Computed values

- CoPtSi₄(112̄0) [No. 166], 7.8 Å thick layer: DFT-PBE workfunction 5.0 eV
- SnNb₂S₆ [No. 12]: PBE+D3(BJ) DOS near EF (about ±0.2 eV) 0.230 states/eV per atom
- In₄AlP₂As₃(100) [No. 119], 8.4 Å thick layer: DFT-PBEsol calculated minimum vertical band gap 1.121 eV
- Hg₂SeTe(112̄0) [No. 156], 6.9 Å thick layer: DFT-PBE conduction band minimum below the vacuum level 4.4 eV
- layered hexagonal aluminium nitride, In-for-Al substitution (InAl), 1/16 substitution: DFT-PBEsol substitution energy E_sub 4.3 eV
- GaAlO₃ [No. 161]: MACE-MPA-0 (machine-learned potential) ΔEf -2.6 eV per atom
- NaLaO₂ (sodium lanthanum oxide), (110) surface slab, thickness of about 8 Å, with substitution of the outermost La by Dy: DFT-PBE net magnetization 0.5 μ_B/atom
- SrIn2Al2 [Imm2]: DFT-PBE DOS near EF (about ±0.2 eV) 0.267 states/eV per atom
- Fe₂Co₅ [No. 12]: DFT-PBE (remark: doubtful: it includes the strain energy of another functional's geometry) ΔEf 0.0 eV per atom
- HfSeS [No. 8], freestanding sheet, 2-layer: PBE+D3(BJ) conduction band minimum below the vacuum level 5.1 eV
- ZrMoN2 [P-6m2], (11-20) surface, 4.4 Å film: DFT-PBEsol workfunction 3.7 eV
- CoRhAl₂(110) [No. 123], 10.4 Å thick layer: DFT-PBE net magnetization 0.1 μ_B/atom
- AlSc₂N₃(001) [No. 139], 13.1 Å thick layer: DFT-PBE calculated band gap 0.2 eV
- cubic Laves phase ZrZn₂, Mo-for-Zr substitution (MoZr), 1/8 substitution: PET-OMat-S (machine-learned potential) substitution energy E_sub 1.0 eV
- MnCdPI(112̄0) [No. 156], 7.8 Å thick layer: DFT-PBE (remark: doubtful: the cells may differ in a second way, such as a distortion that only some of them made, so their differences needn't come from the stated change) ionization energy 4.7 eV
- InGaBAs₃(112̄0) [No. 156], 5.9 Å thick layer: DFT-r2SCAN calculated minimum vertical band gap 0.502 eV
- Al₄As₃P [No. 215]: AM05 harmonic mean of the directional hole effective masses 0.253 mₑ
- theta-tantalum(III) nitride(112̄0), 7.3 Å thick layer: DFT-PBEsol workfunction 4.5 eV [experimental value: TaN (phase not stated): work function 4.3 eV (film, approximate, gate metal)]
- rock-salt titanium(III) nitride(001), 8.5 Å thick layer: RPBE workfunction 2.5 eV [experimental value: TiN (Fm-3m): work function 3.75 eV]
- HfO₂ (hafnium(IV) oxide) [No. 29], (100) surface plane, 5.2 Å thick layer: DFT-PBEsol conduction band minimum below the vacuum level 3.3 eV [experimental value: HfO2 (phase not stated): electron affinity 2.5 eV]
- Au3Li [Pm-3m]: PW91 average band velocity magnitude at EF 8.280 10⁵ m/s
- ScGaS₃ [No. 156]: TPSS (remark: doubtful: it includes the strain energy of another functional's geometry) ΔEf -1.3 eV per atom
- awaruite (Ni₃Fe), (111) surface plane, 6.1 Å thick layer: DFT (LDA) net magnetization 1.2 μ_B/atom
- MgZnCl₄ [No. 10]: PBE+D3(BJ) V/N 22 Å³/atom
- SnPtS4 [P2/m]: PET-OMAD-S+D3(BJ) (machine-learned potential) bulk modulus B 60 GPa
- AgCu₂Al₃ [No. 5]: EAM (force field) bulk modulus B 118 GPa
- Y₃ScO₆ [No. 156], Cl-for-O substitution (ClO) (next to 4 Y), 1/18 substitution: DFT-PBEsol cell parameter a 3.573 Å, unit-cell edge length c 12.86 Å, average nearest-neighbor distance at the 4-coordinate dopant site 2.872 Å, per-atom volume change ΔV/V0 12.60 %
- HfSiS [P4/nmm], Ti substituting for Hf, under -1% of biaxial strain in the (001) plane, 1 in 8: LAK (remark: doubtful: it includes the strain energy of another functional's geometry) substitution energy E_sub 0.5 eV
- graphite (carbon) [No. 194], freestanding sheet, 1L nanosheet: DFT (LDA) (remark: doubtful) workfunction 4.5 eV [experimental value: C (graphene, P63/mmc): work function 4.39 eV (monolayer, threshold X-PEEM)]
- ZrTiSi₂(100) [No. 31], 7.5 Å thick layer: DFT-PBE workfunction 3.7 eV
- Si₅Ge₃ [No. 215]: PET-MAD-S 1.6 (machine-learned potential) enthalpy of mixing ΔH_mix with respect to pure Fd3̄m silicon and Fd3̄m germanium 4.960 meV per atom
- Si₄GeSn₃ [No. 3]: DFT-r2SCAN cell parameter a 5.867 Å, unit-cell parameter b 5.922 Å, unit-cell edge length c 5.878 Å, lattice angle β of the conventional cell 90.36 deg